Computed values

SnPb<sub>3</sub>Se<sub>2</sub>Te<sub>2</sub> [Pm] by HSE06@PBE (remark: doubtful: the step to a band edge, which was taken from another method's bands, may not hold here) => computed smallest direct gap 0.704 eV
HfSi<sub>4</sub>C<sub>5</sub> [P3m1] by DFT-PBE => computed smallest direct gap 1.369 eV
zinc blende gallium antimonide by MS2 => computed smallest direct gap 0.424 eV [experiment: band gap 0.81 eV (zincblende, 4 K)]
rutile germanium dioxide [P4<sub>2</sub>/mnm] by PBE0@PBE => computed smallest direct gap 4.179 eV [experiment: band gap 4.68 eV (rutile)]
PbSi7C8 [Pm] by HSE06@PBE => computed smallest direct gap 1.890 eV
GeSSe [P1] by DFT-PBEsol => computed smallest direct gap 1.853 eV
Y<sub>3</sub>C<sub>2</sub>Br [P-3m1], +1.5% biaxial strain in the (0001) plane by HSE06@PBE => computed smallest direct gap 0.922 eV
InGa2AlO6 [R3], +2.25% shear strain between [0001] and [11-20] by DFT-r2SCAN => computed smallest direct gap 3.611 eV
SiCO<sub>4</sub> [C2], at 7.5 GPa by DFT (LDA) => computed smallest direct gap 4.637 eV
CoAsP [P2<sub>1</sub>] by DFT-PBEsol => computed smallest direct gap 0.386 eV
wurtzite CdTe [P63mc], +1% biaxial strain in the (0001) plane by revPBE => computed smallest direct gap 0.626 eV [experiment: CdTe (P63mc): band gap 1.47 eV (film, UV-Vis absorption)]
rock salt sodium bromide, +3% biaxial strain in the (001) plane by GW (G₀W₀@PBE) => computed smallest direct gap 6.407 eV [experiment: unstrained NaBr (Fm-3m): band gap 7.1 eV]
Ga<sub>5</sub>AlP<sub>2</sub>As<sub>4</sub> [R3], at 4 GPa by HSE06@PBE => computed smallest direct gap 1.822 eV
ordered GaP<sub>0.5</sub>As<sub>0.5</sub> [C2] by MS2 => computed smallest direct gap 1.346 eV [experiment: GaP0.5As0.5 (alloy, F-43m): smallest direct gap 2.04 eV (polycrystal, 1e+17 carriers per cm³, 300 K, electroreflectance)]
ordered Sc<sub>0.75</sub>In<sub>0.25</sub>N [R-3m], -4.5% uniaxial strain along [0001] by DFT (LDA) => computed smallest direct gap 1.666 eV
barium tin oxide BaSnO<sub>2</sub> [Cmc2<sub>1</sub>] by HSE06@PBE => computed smallest direct gap 2.020 eV